Simulation summary

- CaSO4 (Pmn2_1, no. 31), V_S×, 24-atom cell: vdW-DF-cx calculated max. energy gap near E_F 3.267 eV, calculated gap between the highest occupied and lowest unoccupied levels 1.272 eV
- Li2CaSiO4 (I-42m), (100) surface, 12.6 Å film: rVV10 (remark: doubtful: the cell may not be fully relaxed) calculated band-gap energy 3.55 eV
- low cristobalite (SiO2): PBEsol average volume per atom 14.7 Å³ per atom [measured: volume 14.35 Å³/atom (diffraction)]
- NiAsP (Pca2_1, no. 29), (010) facet, 5.6 Å film: MACE-MPA-0 (machine-learned potential) γ_surf 0.61 J m⁻²